At the PET-MAD-S 1.6+D3(BJ) (machine-learned potential) level, S in P3_221 (+3% uniaxial deformation along [1-100]) shows a volume of 25.4 Å3/atom. When unstrained S (Fddd) is measured, the volume is 25.78 Å³/atom (diffraction). According to GGA-PBEsol, LiInSn in P63/mmc has a volume of 23.1 Å3/atom. As measured, LiInSn (F-43m) has a volume of 24.80 Å³/atom (diffraction). At the r2SCAN+D3(BJ) level, AlB5N6 in P3m1 shows a N(E) within ~0.4 eV of E_F of 0.105 states/eV per atom. According to GGA-PBE, C6Co4Lu5Ni15 in P6/mmm has an a-axis length of 4.942 Å and a cell parameter along the c axis of 16.52 Å. At the HSE06@PBE level, AgNbS3 in R3c (+1.2% uniaxial deformation along [1-100]) shows a computed direct band gap of 1.027 eV. At the GGA-PBEsol level, ordered CdS0.5Se0.5 in P-4m2 shows a volume of 26.3 Å3/atom. According to GGA-PBE, CsH2O4Sb in P2_1 has an a-axis length of 5.163 Å, a cell length b of 7.022 Å, a cell parameter along the c axis of 8.474 Å, a volumetric mass density of 3.584 g/cm3, an avg. NN distance r_NN of 1.526 Å and a lattice parameter β (conventional cell) of 104.8 °. At the MACE-MPA-0 (machine-learned potential) level, KBaZrNbO6 in F-43m shows a Voigt–Reuss–Hill shear modulus of 89.08 GPa, a Young's modulus E in the Hill approximation of 224.3 GPa, an elastic constant C11 of 300.6 GPa, an elastic constant C12 of 82.16 GPa, an elastic constant C44 of 77.69 GPa and a Poisson's ratio (Voigt–Reuss–Hill average) of 0.259. According to PET-OMat-S (machine-learned potential), AlAs2Ga2P in Imm2 has a wavenumber of the lowest-lying optical phonon at the Brillouin zone centre (negative if imaginary) of 70.96 cm⁻¹. At the GGA-PBE level, B5Mn2OsPr2 in C2 shows a volume of 13.5 Å3/atom. According to GGA-PBEsol, CuNaS in P4/nmm (under biaxial strain of +3% in the (001) plane) (remark: without LO-TO splitting) has a top zone-centre optical mode of 265 cm⁻¹. At the WC level, AlGaO3 in R3c (at 10 GPa) shows a volume of 8.9 Å3/atom. According to r2SCAN meta-GGA, rock-salt PbSe has a volume of 29.5 Å3/atom. In the lab, PbSe (Fm-3m) shows a volume of 28.71 Å³/atom (diffraction). At the GGA-PBEsol level, ordered Rb0.5Na0.5O4I in R-3m (remark: doubtful) shows a harmonic average of the effective mass of holes over crystal directions of 4.044 mₑ. According to WC, O4TiV in Cmmm has a heat of formation of -2.95 eV atom⁻¹. According to GGA-PBE, BaLiO6PrTe in F-43m (remark: doubtful) has a net spin moment of 0.20 μB/atom. At the MACE-MPA-0 (machine-learned potential) level, tetragonal BaO2 shows a bulk modulus K of 84 GPa. When it is measured, the bulk modulus is 105 GPa. At the PET-OMat-S (machine-learned potential) level, Al2CoNi in P4/mmm shows a heat of formation of -0.62 eV atom⁻¹. At the r2SCAN+rVV10 level, CuO in Cmce (under biaxial strain of +1.2% in the (001) plane) shows a N(E) within ~0.2 eV of E_F of 0.639 states/eV per atom. According to GGA-PBEsol, InGaAlN3 in Cmc21 (+1% biaxial strain in the (010) plane) has an average electron effective mass of 0.16 mₑ. At the vdW-DF2 level, PbSSeZn in P3m1 (-1.5% uniaxial deformation along [1-100]) shows a computed direct band gap of 0.363 eV. At the PBE+D3(BJ) level, SSe3VW in P3m1 (under biaxial strain of +2% in the (0001) plane) shows an a-axis length of 3.311 Å, a cell parameter along the c axis of 12.32 Å, a volumetric mass density of 7.149 g/cm3, an avg. NN distance r_NN of 2.479 Å, a minimum distance from S to its nearest neighbors of 2.431 Å and a maximum distance from S to its first-shell neighbors of 2.431 Å. At the GGA-PBE level, KLaSi4 in Pmmm (under biaxial strain of +1% in the (100) plane) shows a maximum distance from La to its first-shell neighbors of 3.404 Å and an out-of-plane strain normal to (100) of -0.516 %. According to MACE-MPA-0 (machine-learned potential), a free-standing 2D crystal of BrCrO (in the CrOCl lattice) has a wavenumber of the lowest-lying optical phonon at the Brillouin zone centre (negative if imaginary) of 51.97 cm⁻¹.